DFT results

* B19′ NiTi, uniaxial strain ∥ [100]: -2%: DFT (LDA) volume 13 Å³ per atom; vs lab value: unstrained NiTi (P21/m): volume 13.69 Å³/atom (diffraction)
* Al2NP in R3m, pressure: 10 GPa: PBEsol+D3(BJ) volume 13 Å³ per atom
* Y3TiRu4 in P4/mmm: LAK volume 19 Å³ per atom
* SrAgIn in Imm2: SevenNet-0 (machine-learned potential) volume 28 Å³ per atom
* Cd6SnO8 in Fm-3m: MS1 volume 14 Å³ per atom
* InGaAl2P4 in P-4m2: GFN1-xTB (tight binding) volume 23 Å³ per atom
* CdCN2 in R-3m, uniaxial strain ∥ [11-20]: -1.5%: optB86b-vdW volume 13 Å³ per atom; vs lab value: unstrained CdCN2 (R-3m): volume 13.10 Å³/atom (diffraction)
* MnGa2Se4 in I-42m: PET-OMat-S (machine-learned potential) volume 26 Å³ per atom; vs lab value: MnGa2Se4 (I-4): volume 24.76 Å³/atom (diffraction)